Computed values

tetragonal intermetallic Y2MnAg (#123)
functional: r²SCAN
ε_2^inter(3 eV): 8.8
ε_2^inter(5 eV): 5.1

orthorhombic intermetallic Ca6PtAg (#38)
functional: r²SCAN
L*: 86
redness (a*): -2
CIELAB yellow-blue coordinate b*: 11
colour coordinate C* (CIELAB): 11

monoclinic Mn3NpO6F2 (#12), 237Np Mössbauer parameters
functional: r²SCAN
Np Mössbauer shift δ (w.r.t. NpAl2): -53 mm/s

monoclinic intermetallic La3CoZn (#12)
functional: r²SCAN
DOS at the Fermi level: 0.68 per eV per atom

cubic intermetallic Ba2ZnSn (#225)
functional: r²SCAN
second-order elastic constant C11: 47.7 GPa
second-order elastic constant C12: 16.1 GPa
second-order elastic constant C44: 20.8 GPa

V4MnRu3 (P4/mmm)
functional: r²SCAN
absorption cross section per unit volume of a small sphere in water from 400 to 700 nm: 8.0 μm²/μm³
absorption cross section per unit volume of a small sphere in water from 700 to 1350 nm: 4.4 μm²/μm³

orthorhombic intermetallic Ta3MnRu4 (#47)
functional: r²SCAN
enthalpy of formation: -0.4 eV atom⁻¹

tetragonal Zn5In2Te8 (zinc indium telluride) (#119)
functional: r²SCAN with spin–orbit coupling
VB spin splitting: 0.00 meV
valence-band spin-splitting coefficient α: 0.12 eV Å
spin splitting of the conduction band: 0.00 meV

hexagonal NaEuPt2P2 (sodium europium platinum phosphide) (#194)
functional: r²SCAN
europium 5d density of states at the Fermi energy per eV per europium atom: 0.30
europium 4f density of states at the Fermi energy per eV per europium atom: 1.67
platinum 5d density of states at the Fermi energy per eV per platinum atom: 0.48
phosphorus 3p density of states at the Fermi energy per eV per phosphorus atom: 0.71

orthorhombic Hf2ZrCu4Si4 (hafnium zirconium copper silicide) (#71)
functional: HSE
calculated bandgap energy: 0.0 eV

rhombohedral CdHPO3 (#148)
functional: r²SCAN
mean atomic volume: 12 Å^3/atom
lab value: volume = 12.26 Å³/atom (293 K, diffraction)

tetragonal Rb3IrO4 (rubidium iridium oxide) (#139)
functional: r²SCAN
Bader partial charge averaged over Rb sites: 0.86 e
Bader partial charge averaged over Ir sites: 1.61 e
Bader partial charge averaged over O sites: -1.05 e

Ta2Ru5P (Pbam)
functional: r²SCAN
Bader partial charge averaged over Ta sites: 1.46 e
Bader partial charge averaged over Ru sites: -0.51 e
Bader partial charge averaged over P sites: -0.39 e

orthorhombic intermetallic NbPtZn (#71)
functional: r²SCAN
absorption cross section per unit volume of a small sphere in water from 400 to 700 nm: 11 μm²/μm³
absorption cross section per unit volume of a small sphere in water from 700 to 1350 nm: 3.0 μm²/μm³

orthorhombic Hf2ZrO (hafnium zirconium oxide) (#52)
functional: r²SCAN
magnitude of C_Q(Zr): 16.2 MHz
highest zero-field quadrupole resonance frequency of the Zr nuclei: 4.29 MHz
electric field gradient V_zz at O: 0.67 ×10²¹ V/m²
O quadrupolar asymmetry parameter η_Q: 0.78
magnitude of C_Q(O): 0.414 MHz
highest zero-field quadrupole resonance frequency of the O nuclei: 0.113 MHz

Ca5AgIn4 (P4/mmm)
functional: r²SCAN
R at λ = 450 nm: 54 %
R at λ = 550 nm: 56 %
R at λ = 633 nm: 66 %
R at λ = 650 nm: 67 %